Calculated properties

Ga₃AlP₄ (P-4m2) by GFN1-xTB (tight binding) → V/N 22.2 Å3/atom
TiSi (Fm-3m) by DFT-LDA → V/N 15.5 Å3/atom
Ni2GeSi (P21) by DFT-LDA → V/N 11.6 Å3/atom
Fe₃Au₃O₈ (R32), (0001)-plane biaxial strain: -1% by DFT (PBE) → V/N 12.3 Å3/atom
hexagonal ReB₂, 4 GPa by PET-OMat-S (machine-learned potential) → V/N 9.1 Å3/atom [lab value: ReB2 (P63/mmc) at ambient pressure: volume 9.08 Å³/atom (diffraction)]
TaNb3N4 (Fmm2) by r2SCAN meta-GGA → V/N 10.8 Å3/atom
WZrS₄ (I-4) by DFT (PBEsol) → V/N 22.6 Å3/atom
NbW3O8 (Cmmm), +3% uniaxial strain along [001] by DFT (PBEsol) (remark: doubtful: the cells may differ in a second way, such as a distortion that only some of them made, so their differences needn't come from the stated change) → V/N 11.4 Å3/atom
cubic Cs₂AgSbBr₆, (001)-plane biaxial strain: -2% by r2SCAN meta-GGA → V/N 34.6 Å3/atom
KNbCl₆ (F-43m), (001)-plane biaxial strain: +1.6% by PBE+D3(BJ) → V/N 29.8 Å3/atom
zinc-blende SiGe, (110)-plane biaxial strain: +2.4% by SCAN → V/N 22.2 Å3/atom
Mo₄S₃Te₅ (Cm), -2.4% strain applied along the [010] axis by rVV10 → V/N 23.5 Å3/atom
MnFe3Pd2Pt2 (P4mm) by DFT (PBE) → V/N 14.2 Å3/atom
SnSi₇ (Cm) by GFN1-xTB (tight binding) → V/N 23.0 Å3/atom
Sn₂Si₂CGe₃ (Cmm2) by SevenNet-l3i5 (machine-learned potential) → V/N 22.0 Å3/atom
Zr₆NiTe₂ (P-62m) by DFT (PBE) → V/N 21.3 Å3/atom